DFT results

As measured, MgNi3C (Pm-3m) has a band gap of 0 eV (perovskite, a metal, no gap). DFT (r2SCAN) predicts that MgNi3C (Pm-3m) has a calculated E_gap of 0.00 eV.

r2SCAN0 predicts that cubic Zr7HfBa8O24 (Pm-3m) has a calculated E_gap of 5.92 eV.

r2SCAN+rVV10 gives hexagonal Y3H2 (P63/mmc) a calculated E_gap of 0.00 eV.

DFT (r2SCAN) gives triclinic ReZr15O32 (P1) a calculated E_gap of 2.00 eV.

Experiment gives AlMnCu2 (Fm-3m) a band gap of 0 eV (Heusler, metallic, no gap). DFT (r2SCAN) predicts that AlMnCu2 Heusler alloy (Fm-3m) has a calculated E_gap of 0.00 eV.

DFT (r2SCAN) gives orthorhombic SnLa2O5 (Pnma) a calculated E_gap of 3.52 eV.

hybrid DFT (HSE06) predicts that hexagonal TlMgF3 (thallium magnesium fluoride) (P63/mmc) has a calculated E_gap of 5.82 eV.

r2SCANh predicts that tetragonal PbHg7Mg8Si16As32 (I-4) has a calculated E_gap of 0.68 eV.

In the lab, InSb0.5As0.5 (alloy, zinc blende, F-43m) shows a band gap of 0.11 eV (film, 5 K, magneto-infrared transmission). HSE06+D3 predicts that tetragonal ordered InSb0.5As0.5 (I-42d) has a calculated E_gap of 0.54 eV.

hybrid DFT (HSE06) predicts that rhombohedral SnPb3Te4 (R-3m) has a calculated E_gap of 0.90 eV.

PBE0 predicts that monoclinic TcSc23Y8O48 (P2) has a calculated E_gap of 3.07 eV.

In the lab, ZrGeTe4 (Cmc21) shows a band gap of 0.5 eV (photoresponse onset). hybrid DFT (HSE06) gives orthorhombic ZrGeTe4 (Cmc21) a calculated E_gap of 0.67 eV.